HSE06 predicts that hexagonal Sr₂NiAl₂Ga (P-6m2) (same cell size and shape as Sr₂PdAl₂Ga) has a computed band gap of 0.00 eV. LDA predicts that SrCa2S3 (P-3m1) has a me* of 0.39 mₑ. PBEsol gives orthorhombic GeSiO₄ (Cmmm) an average volume per atom of 8.6 Å³/atom. LDA gives tetragonal Cd₄Co (I4/m) (+2.25% equibiaxial strain in (001)) a computed band gap of 0.00 eV. In experiments on unstrained SiC (51-layer polytype, R3m), the volume is 10.34 Å³/atom (diffraction). vdW-DF3-opt2 gives orthorhombic SiC (I2₁2₁2₁) (+0.5% equibiaxial strain in (001)) an average volume per atom of 11.1 Å³/atom. r²SCAN+SOC predicts that Cu2InGaSe4 (I-42m) has an average volume per atom of 23.1 Å³/atom. PET-OMAD-S (machine-learned potential) gives cubic MgSc₂In (Fm-3m) an average volume per atom of 21.7 Å³/atom. r2SCAN gives tetragonal K₂TaSCl₅ (I4mm) (remark: doubtful) a me* of 1.50 mₑ. As measured, unstrained GaSe (ε, P-6m2) has a highest zone-centre phonon of 308 cm⁻¹ (298 K, A1' mode, Raman). PET-OMat-S+D3(BJ) (machine-learned potential) gives delta-GaSe (under uniaxial strain of -2% in the [1-100] direction) (remark: without LO-TO splitting) a highest phonon wavenumber at q = 0 (without LO–TO splitting) of 303 cm-1. optB86b-vdW predicts that TaCuAl (Imma) has a computed band gap of 0.00 eV. r2SCAN predicts that rhombohedral Cs₂SnHgCl₆ (R-3) (remark: doubtful) has a me* of 0.24 mₑ. PBEsol gives trigonal Cd₄Mg₂Se₅Te (P3m1) (0.5 GPa) a lowest optical phonon frequency at Γ (imaginary shown as negative) of 20.06 cm-1. PET-OMat-S (machine-learned potential) predicts that monoclinic La₂Rh₂Ag (P2/m) has an average volume per atom of 24.0 Å³/atom. PET-MAD-S 1.6 (machine-learned potential) predicts that trigonal HgMg₂S₂Te (P3m1) has a K0 of 48 GPa. HSE06 gives orthorhombic Li₂Ga (Cmcm) (under uniaxial strain of +1% in the [010] direction) a computed band gap of 0.00 eV. PBEsol gives AgBiO2 (C2/m) a lowest optical phonon frequency at Γ (imaginary shown as negative) of 43.54 cm-1, an orientationally averaged electronic relative permittivity εr,∞ of 6.461 and an orientationally averaged refractive index in the long-wavelength limit of 2.542. LDA predicts that tetragonal Ti₃WCu₂ (P4/mmm) has an electronic density of states near the Fermi level (within about 0.2 eV) of 1.196 states/eV per atom. LDA+SOC gives 1T-TiTe₂ (+3% shear, axes [1-100] and [11-20]) an electronic density of states near the Fermi level (within about 0.2 eV) of 0.531 states/eV per atom and an average Fermi velocity of 3.785 10⁵ m/s. WC gives tetragonal RuAl (I4₁/amd) (same cell size and shape as RuPt) an electronic density of states near the Fermi level (within about 0.2 eV) of 1.149 states/eV per atom and an average Fermi velocity of 2.837 10⁵ m/s. MACE-MPA-0 (machine-learned potential) predicts that TaWSi2C4 (P3m1) has an average volume per atom of 11.9 Å³/atom. r²SCAN+SOC gives LuPd2Ag (C2/m) an electronic density of states near the Fermi level (within about 0.4 eV) of 0.355 states/eV per atom. MS0 predicts that In2AlGaTeSe3 (Cm) (remark: doubtful: it includes the strain energy of another functional's geometry) has an energy of mixing ΔE_mix (reference states: In₂AlGaSe₄ and In₂AlGaTe₄, both in space group Cm) of 6.162 meV atom⁻¹. r2SCAN gives trigonal ScAlN₂ (P3m1) an a-axis length of 3.323 angstrom, a lattice parameter c of 5.184 angstrom, a density ρ of 3.348 g/cm^3, a mean nearest-neighbour (NN) spacing of 1.939 angstrom, a shortest Al–neighbor distance in the first coordination shell of 1.874 angstrom and a longest Al–X distance (X = first-shell neighbor) of 1.982 angstrom. MACE-MPA-0 (machine-learned potential) gives tetragonal CaCu₂SiS₄ (I-42m) a lowest optical phonon frequency at Γ (imaginary shown as negative) of 67.52 cm-1. PBEsol predicts that monoclinic RbKS₅ (Cm) has a formation energy from the elements of -0.62 eV atom⁻¹. AM05 gives AgScSe2 (I-42d) a hole effective mass (harmonic mean over directions) of 1.201 mₑ. Experimentally, unstrained Sr2CuInO3S (P4/nmm) has a band gap of 2.29 eV (powder, diffuse reflectance). DSH predicts that Sr2CuInO3S (P4/nmm) (+1.6% biaxial strain in the (001) plane, other dimensions held) has a computed smallest direct gap of 2.768 eV. r2SCAN gives monoclinic SrMoO₃ (C2/m) an electronic density of states near the Fermi level (within about 0.4 eV) of 0.380 states/eV per atom. HSE06 predicts that Rb2PdOSe (Imm2) has a computed smallest direct gap of 2.798 eV. As measured, BNbO4 (I41/amd) has a volume of 8.81 Å³/atom (diffraction). r2SCAN gives tetragonal BNbO₄ (I-4) an average volume per atom of 18.3 Å³/atom. As measured, unstrained Ta (Im-3m) has a plasma energy of 6.2 eV. PBEsol predicts that cubic Ta (Im-3m) (+2.25% shear, axes [110] and [001]) has an electronic density of states near the Fermi level (within about 0.2 eV) of 1.342 states/eV per atom, an average Fermi velocity of 6.004 10⁵ m/s, an isotropically averaged Drude plasma energy of 9.088 eV, a direction-averaged ρλ of 4.131 10⁻¹⁶ Ω m², a strain energy per atom of 2.365 meV atom⁻¹ and a shearing stress (τ) of 1.875 GPa. MACE-MPA-0 (machine-learned potential) predicts that triclinic K₃RbSnGeAs₄ (P1) has an average volume per atom of 33.9 Å³/atom.